{"formula": "MnRu2Co", "sg": "Imm2", "xc": "PBE", "calculated bandgap energy [eV]": 0.00}
{"formula": "rhombohedral SnSi4CGe4", "sg": "R3m", "case": "under 9 GPa pressure", "xc": "LAK", "calculated bandgap energy [eV]": 0.00}
{"formula": "rock-salt BaSe", "case": "under 1.5 GPa pressure", "xc": "r2SCAN", "calculated bandgap energy [eV]": 2.26, "measured": "BaSe (NaCl structure, Fm-3m) at ambient pressure: band gap = 3.42 eV (2 K, indirect, X-Gamma)"}
{"formula": "anatase TiO2", "sg": "I41/amd", "case": "under 3 GPa pressure", "xc": "PBEsol", "calculated bandgap energy [eV]": 2.05, "measured": "TiO2 (anatase, I41/amd) at ambient pressure: band gap = 3.2 eV (bulk value)"}
{"formula": "triclinic Ge6STe5", "sg": "P1", "case": "(001) in-plane biaxial strain of +1.5%", "xc": "HSE06@PBE", "calculated bandgap energy [eV]": 0.66}
{"formula": "tetragonal ordered Hf0.5Zr0.25Ti0.25Se2", "sg": "I-42m", "xc": "HSE06", "calculated bandgap energy [eV]": 1.03}
{"formula": "B20 RuSi", "xc": "LDA", "calculated bandgap energy [eV]": 0.21, "measured": "band gap = 0.31 eV (activated resistivity)"}
{"formula": "Ta2O5", "sg": "I4/mmm", "case": "at 6 GPa", "xc": "PBE", "calculated bandgap energy [eV]": 1.72, "measured": "Ta2O5 (phase not stated) at ambient pressure: band gap = 3.9 eV"}
{"formula": "trigonal Cd3Hg3SeTe5", "sg": "P3m1", "case": "lattice parameters set to Hg3Zn3SeTe5 values", "xc": "HSE06", "calculated bandgap energy [eV]": 0.71}
{"formula": "Mo4Re", "sg": "C2/m", "case": "+0.5% biaxial strain in the (001) plane", "xc": "PBEsol", "calculated bandgap energy [eV]": 0.00}
{"formula": "monoclinic ordered Sn0.5Si0.5O2", "sg": "P21", "xc": "PBEsol", "calculated bandgap energy [eV]": 2.52}
{"formula": "cubic AuYNa2I6", "sg": "Fm-3m", "xc": "PBE", "calculated bandgap energy [eV]": 1.18}
{"formula": "hexagonal ordered Ge0.5Si0.5C", "sg": "P-6m2", "case": "(0001) in-plane biaxial strain of +1.5%", "xc": "PBE0@PBE", "calculated bandgap energy [eV]": 2.61}
{"formula": "ST12 Ge", "xc": "GFN1-xTB (tight binding)", "calculated bandgap energy [eV]": 0.57}
{"formula": "cubic RuYbBa2O6", "sg": "Fm-3m", "xc": "r2SCAN", "remark": "4f levels left out", "calculated bandgap energy [eV]": 0.77}
{"formula": "tetragonal ordered AlP0.5As0.5", "sg": "P-4m2", "case": "+2.4% equibiaxial strain in (001), other strain components zero", "xc": "HSE06@PBE", "calculated bandgap energy [eV]": 2.01}